{"compound": "Ti5NbSb2", "space_group": "P-4m2", "method": "PBE", "E_form [eV/atom]": -0.4}
{"compound": "V2LiB6", "space_group": "P6/mmm", "method": "PBE", "E_form [eV/atom]": -0.6}
{"compound": "Ga3Co2Mn2", "space_group": "I4/mmm", "method": "r2SCAN", "E_form [eV/atom]": -0.2}
{"compound": "bismuth sulfoiodide", "space_group": "Pnma", "method": "PBE", "E_form [eV/atom]": -0.4, "experimental value": "formation enthalpy -121.2 kJ/mol (powder, 298 K, EMF with an ionic-liquid electrolyte)"}
{"compound": "Na3Bi2P3O12", "space_group": "P63/m", "method": "r2SCAN", "E_form [eV/atom]": -2.2}
{"compound": "TcFeO3", "space_group": "P-1", "method": "r2SCAN+U", "E_form [eV/atom]": -1.6}
{"compound": "NiCuLa2O6", "space_group": "P21/c", "method": "r2SCAN", "E_form [eV/atom]": -2.4}
{"compound": "RbZn4P3", "space_group": "P4/mmm", "method": "LAK", "E_form [eV/atom]": -0.5}
{"compound": "Fe4TiSc", "space_group": "P63mc", "method": "r2SCAN", "E_form [eV/atom]": -0.2}
{"compound": "Pt2Ra", "space_group": "Fd-3m", "method": "r2SCAN", "E_form [eV/atom]": -0.7}
{"compound": "FeWSi", "space_group": "Pnma", "system": "spin-paired calculation", "method": "r2SCAN", "E_form [eV/atom]": -0.2}
{"compound": "IrY2Ge4", "space_group": "Amm2", "method": "r2SCAN", "E_form [eV/atom]": -0.7}
{"compound": "LiBa2Mg3", "space_group": "P63/mmc", "method": "r2SCAN", "E_form [eV/atom]": -0.1}
{"compound": "Cr2KF6", "space_group": "I212121", "method": "r2SCAN+U", "E_form [eV/atom]": -2.9}
{"compound": "Fe4GeTe2", "space_group": "R-3m", "method": "r2SCAN+rVV10", "E_form [eV/atom]": -0.1}
{"compound": "lithium hexafluorotitanate", "space_group": "P42/mnm", "method": "HSE06", "E_form [eV/atom]": -3.4}